ZrSSe, 2D sheet | PBEsol | electron affinity 5.26 eV
rhombohedral Sb (R-3m) | MS2 | volume 29.4 Å³/atom; vs observed: volume = 30.21 Å³/atom (299 K, diffraction)
cubic VMg2O4 (Fd-3m), no spin | PBEsol+U (remark: doubtful: it includes the strain energy of another functional's geometry) | energy relative to the ferromagnetic start 719.0 meV per V atom
rhombohedral Hg2PBr (R-3m) | MACE-MPA-0 (machine-learned potential) | formation energy 0.01 eV/atom